triclinic AuGaIn2O6 [P-1] was studied in HSE06 hybrid DFT (remark: doubtful), where its directionally averaged hole effective mass (harmonic mean) equals 2.059 m_e.
monoclinic ZrTe2S6 [C2/m] (-3% biaxial strain in (001), no Poisson relaxation) was studied in PET-OMat-S+D3(BJ) (machine-learned potential) (remark: without LO-TO splitting), where its top zone-centre optical mode equals 320 1/cm.
Within DFT (PBEsol), Pd2Ag3 [C2/m] is found to have a frequency of the lowest Γ-point optical mode (negative values denote imaginary frequencies) of 121.6 1/cm.
Within MS-B86bl, TaV2N3 [R32] is found to have a V/N of 9 Å³ per atom.
Within LAK, MnS2 [P-3m1] (remark: doubtful: it includes the strain energy of another functional's geometry) is found to have a heat of formation of -0.8 eV per atom. Measurements on MnS2 (Pa-3) find a formation enthalpy of -224 kJ/mol, or -0.774 eV/atom (298 K).
Within DFT-LDA, rhombohedral PbCdF6 [R-3] (+1.5% isotropic strain within the (0001) plane) is found to have a V/N of 14 Å³ per atom.
SrTiN2 [R-3m] (on the lattice of SrHfN2) was studied in r2SCAN meta-GGA, where its calculated Eg equals 0.3 eV. In experiments on unstrained SrTiN2 (P4/nmm), the band gap is 1.63 eV (polycrystal, optical absorption edge).
monoclinic Cs2Fr3HBr4 [C2/m] was studied in AM05 (remark: doubtful: it includes the strain energy of another functional's geometry), where its Fr5HBr4–Cs5HBr4 mixing energy (I4/m endmembers as reference) equals 0.561 meV/atom.